First-principles data

r2SCAN+rVV10 run on GeCdSeTe in P-6m2, on the lattice of GeZnSeTe finished: density of states within about 0.2 eV of the Fermi energy = 0.513 states/eV per atom
optB88-vdW run on Pd₃MoW₂Si₃ in I4mm, No. 107, keeping the W₂MoGe₃Si₃ lattice finished: density of states within about 0.2 eV of the Fermi energy = 0.901 states/eV per atom
LDA run on Si₂GeSn in P3m1, No. 156, ε_[11-20] = -0.8%, uniaxial finished: density of states within about 0.2 eV of the Fermi energy = 0.073 states/eV per atom
PBE run on body-centered cubic tantalum metal, 20 GPa finished: density of states within about 0.2 eV of the Fermi energy = 1.232 states/eV per atom, average band velocity magnitude at E_F = 6.535 10⁵ m/s, isotropically averaged Drude plasma energy = 9.605 eV, direction-averaged ρλ = 3.942 10⁻¹⁶ Ω m² [observed: Ta (Im-3m) at ambient pressure: plasma energy 7.2 eV (295 K, Drude fit)]